Computed values

With GW (G0W0@PBE), we obtain for AuBiNF (P3m1) a calculated direct gap Eg,dir of 1.218 eV. Calculations on orthorhombic ordered Si0.125Ge0.875 (No. 38) with Tersoff (force field) yield an average volume per atom of 22 Å3/atom. Calculations on cubic Sc4MnPb (No. 216) with PBE yield an average volume per atom of 23 Å3/atom. Calculations on tetragonal calcium (Ca) (No. 139) with LDA yield a near-Fermi-level density of states (DOS, window half-width ≈ 0.2 eV) of 1.407 states/eV per atom and a Fermi-surface average of vF of 2.694 10⁵ m/s. Experiment gives InSe (R3m) a formation enthalpy of -118 kJ/mol (powder, 298 K, standard enthalpy from Barin's thermochemical tables). With PBE+D3(BJ), we obtain for InSe (R3m) a heat of formation of -0.5 eV atom⁻¹. Calculations on rhombohedral ordered CdSe0.4Te0.6 (No. 160) with PBE yield an average volume per atom of 34 Å3/atom. With PBE, we obtain for C15 TiCo2 (No. 227) (remark: doubtful) a spin polarization P close to the Fermi level of -25.31 %. With CHGNet 0.3.0 (machine-learned potential), we obtain for monoclinic ordered In0.5Ga1.5O3 (No. 8) (+3.6% biaxial strain in the (100) plane, other dimensions held) an E(ε) − E(0) of 24.77 meV per atom and a mean biaxial stress (tension positive) of 8.345 GPa. Measurements on BeS (F-43m) find a density of 2.36 g/cm³ (ZnS type) and a = 4.85 Å (zincblende, 298 K). Calculations on zincblende beryllium sulfide (No. 216) with PBE yield a theoretical density of 2.354 g/cc, a mean nearest-neighbor separation of 2.111 Å, a lattice constant a of 4.876 Å and a S-site bond length averaged over the 4 nearest neighbours of 2.111 Å. With LDA, we obtain for tetragonal ordered Ca0.5Sr0.5ZrO3 (No. 123) a CBM effective mass of 0.47 m0. Calculations on half-Heusler ZrPdSn (+1.5% biaxial strain in the (111) plane) with PBE yield a lowest ω_opt(Γ) (< 0 if imaginary) of 160.3 cm⁻¹. Calculations on SnGeIn2Te5 (R3m) with rev-vdW-DF2 yield a near-Fermi-level density of states (DOS, window half-width ≈ 0.2 eV) of 0.308 states/eV per atom. Calculations on hexagonal ordered W0.5Mo0.5SSe (No. 187) (-3% biaxial strain in the (0001) plane) with LDA yield an E(ε) − E(0) of 30.72 meV per atom and a mean biaxial stress (tension positive) of -9.243 GPa. Calculations on trigonal ordered GaTe0.25Se0.5S0.25 (No. 156) with r²SCAN+rVV10 yield an average volume per atom of 25 Å3/atom. Calculations on tetragonal Co2Ni3Si10 (No. 139) (-4.5% biaxial strain in the (001) plane) with PBEsol yield a lattice strain Δd/d0 of the (001) planes of 5.772 %. Calculations on Mg4As2O9 (P-3) (at 2 GPa) with PBE yield a ΔV/V of -1.342 %.